DFT results

monoclinic HfO2 (P21/c) by MS2 → lattice parameter a 5.093 Å, b-axis length 5.179 Å, c-axis lattice parameter 5.264 Å, β angle 99.61 °; vs experiment: a = 5.117, b = 5.175, c = 5.291 Å (on the paper's own axes)